Formula, Symmetry, System, measured, Functional, Volume per atom [A^3/atom]
AgCuAuI2Br2, C2, 1 + 1 superlattice, -, MACE-MPA-0 (machine-learned potential), 32.6
ordered Mg₀.₅Cd₀.₅Y₃Al₂, "P4/mmm, no. 123", (1+1) SL, -, r2SCAN+SOC, 24.5
Sr₃Ca₃Sn₂O, "P3m1, no. 156", (1+1) SL, -, MACE-MPA-0 (machine-learned potential), 29.4
TiAg, Pmma, -, TiAg (P4/mmm): volume = 17.17 Å³/atom (diffraction), EAM (force field), 17.7
Fe6AlGa, P4/mmm, 1 + 1 superlattice, -, WC, 11.6
ordered Os₄Al₀.₅Ga₀.₅, "P4/n, no. 85", (2+2) SL, -, optPBE-vdW, 14.5
ordered Si₀.₅Ge₀.₅SeS, "P1, no. 1", (1+1) SL, -, PET-MAD-S 1.6+D3(BJ) (machine-learned potential), 25.4
W₄B₃C₃, "C2/m, no. 12", (2+2) SL, -, DFT (PBEsol), 9.8
ordered Hf₁.₅Zr₁.₅N, "R32, no. 155", (1+1) SL, -, DFT (PBEsol), 17.3
PtAuAg₂, "P-3m1, no. 164", (3+3) SL, -, DFT (PBEsol), 16.2
SrCaF4, P4/mmm, 3 + 3 superlattice, -, r2SCAN+rVV10, 14.6
rutile CuF₂, "P4₂/mnm, no. 136", -, CuF2 (P21/c): volume = 11.45 Å³/atom (diffraction), r2SCAN meta-GGA, 11.2
MgCdTe2, P4/mmm, -, -, SCAN, 27.1
Au₃GaTe₂Se₂, "Fmm2, no. 42", (1+1) SL, -, DFT (PBEsol), 26.8
Ti2Rh, C2/m, -, -, PET-OMAD-S (machine-learned potential), 15.1
MgNbFeCo, "P4/nmm, no. 129", (1+1) SL, -, DFT-LDA, 12.8